DFT results

Ge2In2STe4 (P-3m1) by rVV10 -> average volume per atom 29.1 Å^3/atom
Li2ZnGeS2Se2 (C2) by LDA -> average volume per atom 20.2 Å^3/atom
HfTiCu (P4/mmm) by PET-OMat-S (machine-learned potential) -> average volume per atom 17.1 Å^3/atom
In3AlSb2As2 (R3m), under biaxial strain of +2.4% in the (0001) plane by HSE -> average volume per atom 31.3 Å^3/atom
K2CaMgAs2 (P-4m2) by r²SCAN -> average volume per atom 29.8 Å^3/atom
VRuAuZn (F-43m) by GGA-PBEsol -> average volume per atom 14.2 Å^3/atom
Ti4TaIr3 (I4/mmm) by r²SCAN -> average volume per atom 15.2 Å^3/atom
NaIrTe2 (P6_3/mmc) by vdW-DF3-opt2 -> average volume per atom 26.3 Å^3/atom
V2SiGe (P2_1) by PET-OMAD-S (machine-learned potential) -> average volume per atom 13.4 Å^3/atom
PtMn (Pm-3m) by MACE-MPA-0 (machine-learned potential) (remark: not the ground state) -> average volume per atom 15.1 Å^3/atom [measured: PtMn (P4/mmm): volume = 14.66 Å³/atom (diffraction)]
Ti3Mo3C4N2 (P4mm) by PET-OMAD-S (machine-learned potential) -> average volume per atom 9.9 Å^3/atom
BaPt4Al (F-43m) by r²SCAN -> average volume per atom 19.2 Å^3/atom
Ga2AlP2As (I-4m2), -1.5% biaxial strain in the (001) plane by r²SCAN -> average volume per atom 20.8 Å^3/atom
BaBi2O4 (C2/m), under 6 GPa by HSE06+D3(BJ) -> average volume per atom 16.2 Å^3/atom
Au2Al2Se3Te (C2) by GGA-PBEsol -> average volume per atom 24.8 Å^3/atom
Ga5N2PSbAs (Cm) by GGA-PBEsol -> average volume per atom 17.7 Å^3/atom